Simulation summary

When CuPdLa2 (Amm2) is calculated with DFT-LDA, the density of states N(E) averaged over approximately EF ± 0.2 eV is 1.031 states/eV per atom and the mean carrier speed at the Fermi energy is 2.999 10⁵ m/s. We ran B3LYP on chalcopyrite copper indium disulfide (-3% (100) biaxial strain) and found that its volume per atom is 22 Å3/atom. In the lab, unstrained CuInS2 (I-42d) shows a volume of 21.22 Å³/atom (diffraction). When TaMo2VS8 (Pmm2) (applied [010]–[100] shear of +3%) is calculated with DFT-LDA, the calculated band-gap energy is 0.0 eV. When MgTe (F-43m) is calculated with DFT-LDA, the volume per atom is 32 Å3/atom. When MgTe (P63mc) is measured, the volume is 32.42 Å³/atom (diffraction). We ran GFN1-xTB (tight binding) on SnGe8Si3 (Pmm2) and found that its wavenumber of the lowest-lying optical phonon at the Brillouin zone centre (negative if imaginary) is 32.91 1/cm. We ran LAK on niobium(II) oxide (Pm-3m) (under uniaxial strain of +0.5% in the [111] direction) and found that its density of states N(E) averaged over approximately EF ± 0.2 eV is 0.332 states/eV per atom, its energy relative to the unstrained structure is 0.246 meV per atom and its axial stress under uniaxial loading (tensile positive) is 1.443 GPa. We ran rev-vdW-DF2 on Al3CuCa2 (R-3m) and found that its volume per atom is 20 Å3/atom. When Na2FrAsS4 (I-42m) is calculated with r²SCANh, the calculated lowest direct band-gap energy E_dir is 3.222 eV. When Pt2CoTi3Ge3 (R32) is calculated with r²SCAN+rVV10, the volume per atom is 15 Å3/atom. When LN-type zinc tin trioxide is calculated with HSE06 hybrid DFT (remark: doubtful: it includes the strain energy of another functional's geometry), the ΔEf is -1.6 eV per atom. We ran vdW-DF-cx on ZnCdMg2Se4 (P-4m2) and found that its calculated lowest direct band-gap energy E_dir is 1.570 eV. When Be8SeO7 (P3m1) is calculated with DFT (PBEsol), the hole eff. mass (directional harmonic avg.) is 0.762 mₑ, the modulus of rigidity (Hill average) is 114.1 GPa, the VRH Young's modulus is 282.4 GPa, the frequency of the highest optical mode at Γ in the computed cell is 902.0 1/cm, the energy of mixing ΔE_mix (reference states: BeO and BeSe, both in space group P63mc) is 235.0 meV per atom and the isotropic Poisson ratio (VRH) is 0.237. We ran DFT-LDA on SrPb3O4 (Pm-3m) and found that its K0 is 113 GPa. When Zn3HgSeTe3 (Amm2) is calculated with DFT (PBEsol), the modulus of rigidity (Hill average) is 20.13 GPa, the VRH Young's modulus is 53.16 GPa, the isotropic Poisson ratio (VRH) is 0.321, the longitudinal sound speed in the polycrystalline material is 3.466 km s⁻¹, the aggregate shear-wave velocity VS is 1.780 km s⁻¹ and the Debye characteristic temperature from elastic data is 195.3 K. We ran MACE-MPA-0+D3(BJ) (machine-learned potential) on In2Si4O11 (P-1) and found that its wavenumber of the lowest-lying optical phonon at the Brillouin zone centre (negative if imaginary) is -228.9 1/cm. When AlN (P42/mnm) (-1% biaxial strain in the (110) plane) is calculated with B3PW91, the calculated lowest direct band-gap energy E_dir is 5.731 eV. Measurements on AlN (F-43m) find a smallest direct gap of 5.93 eV (film, spectroscopic ellipsometry). When CaGa2SiP3N (Cm) is calculated with r²SCAN+D4 (remark: doubtful: it includes the strain energy of another functional's geometry), the energy of mixing ΔE_mix (reference states: CaGa2SiN4 and CaGa2SiP4, both in space group I-42m) is 25.68 meV per atom. We ran MACE-MPA-0 (machine-learned potential) on ScAgPdIn (F-43m) and found that its K0 is 90 GPa. We ran PET-OMAD-S (machine-learned potential) on TaW2Ru (Pm) and found that its wavenumber of the lowest-lying optical phonon at the Brillouin zone centre (negative if imaginary) is 109.8 1/cm. We ran DFT (PBEsol) on PtV5 (Cmmm) and found that its density of states N(E) averaged over approximately EF ± 0.2 eV is 0.851 states/eV per atom. When TaBiSrBaO6 (Cm) is calculated with DFT-LDA, the hole eff. mass (directional harmonic avg.) is 0.487 mₑ. When NaBaHgAs (F-43m) is calculated with HSE06 hybrid DFT, the volume per atom is 29 Å3/atom. When half-Heusler sodium zinc antimonide is calculated with PET-OMat-S (machine-learned potential) (remark: without LO-TO splitting), the maximum zone-center phonon frequency (no LO-TO splitting) is 176 1/cm. We ran PET-OMat-S+D3(BJ) (machine-learned potential) on AlGaIn2Sb2As2 (P1) and found that its longitudinal sound speed in the polycrystalline material is 4.129 km s⁻¹, its aggregate shear-wave velocity VS is 2.277 km s⁻¹ and its Debye characteristic temperature from elastic data is 247.3 K.